Calculated properties

Crystal & Symmetry & Case & Theory & Remark & Net magnetic moment [μB per atom] & expt. \\
\hline
ordered W$_{0.5}$Mo$_{0.5}$Co$_{3}$ & P-6m2, hexagonal & +2% uniaxial strain along [11-20] & DFT (PBEsol) & - & 0.14 & - \\
FePtNi2 & Cmmm & - & DFT (r2SCAN) & - & 1.23 & - \\
RuPbO$_{3}$ & Pm-3m, cubic & at 7.5 GPa & DFT (PBE) & - & 0.30 & - \\
fcc cobalt & - & - & DFT (PBE) & - & 1.67 & net moment = 1.75 μB/atom (extrapolated to 0 K, by extrapolation from cubic alloys) \\
Li$_{3}$FeN$_{2}$ (lithium iron nitride) & Ibam, orthorhombic & +0.5% uniaxial strain along [010] & DFT (PBEsol) & - & 0.13 & - \\
CaIrO3 & Cmcm & at 4 GPa & DFT (r2SCAN) & doubtful & 0.20 & CaIrO3 (Cmcm) at ambient pressure: saturation moment per atom = 0.008 μB (polycrystal, 5 K, SQUID magnetometry) \\
FeSbAsS & P4/nmm, tetragonal & - & DFT (r2SCAN) & - & 0.63 & - \\
CoSi (cobalt monosilicide) & Pm-3m, cubic & on the lattice of RuSi & DFT (LDA) & - & 0.28 & - \\